Computed values

* MgGa2Te4 [I-4]: HSE06 hybrid DFT calculated least direct gap 2.37 eV, calculated band gap with spin-orbit coupling 1.97 eV, density 4.89 g/cm³, energy above competing phases -10 meV/atom
* Ni3Si [Pm-3m], (110) surface, no spin: r2SCAN+rVV10 surface energy 2.90 J/m2
* AgAsCu₂S₄ [Pmn2₁], (230) surface: r2SCAN meta-GGA surface energy 0.29 J/m2
* Y3Te4 [C2/m]: r2SCAN+rVV10 net moment 0.00 μB/atom
* ordered Sn$_{0.875}$Ge$_{0.125}$O$_{2}$ [Immm, orthorhombic]: Boltzmann equation in r2SCAN ratio of the best direction's lattice thermal conductivity to the worst's at 300 K by the Boltzmann equation in r2SCAN 1.18, lattice thermal conductivity in its worst direction at 300 K by the Boltzmann equation in r2SCAN 24.66 W/(m K), mean width of the phonons, as a share of their frequency, at 300 K by the Boltzmann equation in r2SCAN 0.86 %, mean lattice thermal conductivity in r2SCAN at 300 K 26.36 W/(m K)
* F$_{4}$Se [P2$_{1}$2$_{1}$2$_{1}$, orthorhombic]: HSE06 hybrid DFT calculated band gap 6.10 eV
* B$_{2}$FeMgRh$_{3}$Ru$_{2}$Ti [P2/m, monoclinic]: r2SCAN meta-GGA shear modulus 110 GPa, Young's modulus 283 GPa
* CuV [P4/nmm, tetragonal]: r2SCAN meta-GGA shear modulus 70 GPa, Young's modulus 185 GPa
* BaF$_{4}$Mg [Cmc2$_{1}$, orthorhombic]: HSEsol net moment 0.00 μB/atom
* Nd$_{3}$NiTe [P2$_{1}$/m, monoclinic]: r2SCAN meta-GGA width of the hyperbolic range of photon energy 0.00 eV, chroma C* 6, lightness L* 75, redness a* 0.00, yellowness b* 6, least plasma energy over polarisations 1.55 eV
* PrGaO3 [Pnma]: HSE06 hybrid DFT (remark: 4f moments left out) net moment 0.00 μB/atom
* Ga$_{3}$MgPt$_{3}$(01$\bar{1}$5) surface [R3m, rhombohedral]: r2SCAN meta-GGA surface energy 0.96 J/m2
* AlCdSbTe [Cc, monoclinic]: HSEsol electronic permittivity 8.83, lowest optical vibration at Γ 42 cm⁻¹, highest vibration at Γ, with the longitudinal shift 349 cm⁻¹
* rutile O$_{2}$Sn [P4$_{2}$/mnm, tetragonal]: HSE06 hybrid DFT calculated least direct gap 2.93 eV, calculated band gap with spin-orbit coupling 2.93 eV, density 6.94 g/cm³, energy above competing phases -458 meV/atom; vs experimental value: band gap = 3.6 eV (bulk), band gap = 3.8 eV (rutile, powder, UV-vis-NIR diffuse reflectance), density = 6.9 g/cm³ (tetragonal)
* O$_{6}$PuSr$_{3}$ [R$\bar{3}$, rhombohedral]: r2SCAN meta-GGA shear modulus 31 GPa, Young's modulus 84 GPa
* GaMgTm(10$\bar{1}$0) surface [P$\bar{6}$2m, hexagonal]: r2SCAN meta-GGA surface energy 1.43 J/m2